1. Pd6Au2O9 [P-1]: r2SCAN meta-GGA atomic volume 13.1 Å^3/atom
2. Cd2TeS [I-42d]: r2SCAN meta-GGA atomic volume 29.9 Å^3/atom
3. InSn7As2 [P1]: r2SCAN+rVV10 atomic volume 33.0 Å^3/atom
4. Cs3Au7In10 [P-3m1]: r2SCAN meta-GGA atomic volume 30.0 Å^3/atom
5. InAlSe3 [Cmc2_1]: rev-vdW-DF2 atomic volume 26.0 Å^3/atom
6. Ca6PdSi2 [P-62m]: r2SCAN+rVV10 atomic volume 27.2 Å^3/atom
7. BeB4S7 [Cc]: r2SCAN meta-GGA atomic volume 14.3 Å^3/atom
8. Cs8Ta6O19 [I4/m]: r2SCAN meta-GGA atomic volume 21.0 Å^3/atom [experiment: volume 20.67 Å³/atom (diffraction)]
9. Cs4KSiBiAs2 [P2_1/m]: r2SCAN meta-GGA atomic volume 41.9 Å^3/atom
10. LiMoOCl2F3 [P-1]: r2SCAN+rVV10 atomic volume 15.1 Å^3/atom
11. marcasite-type RuSb2 [Pnnm]: r2SCAN+rVV10 atomic volume 21.3 Å^3/atom [experiment: volume 21.05 Å³/atom (diffraction)]
12. Be4IrO7 [F-43m]: r2SCAN meta-GGA atomic volume 9.0 Å^3/atom